Calculated properties

Within r²SCAN, α-PbO2-type germanium dioxide is found to have a V/N of 9.1 A^3/atom. Measurements on GeO2 (P42/mnm) find a volume of 9.20 Å³/atom (diffraction).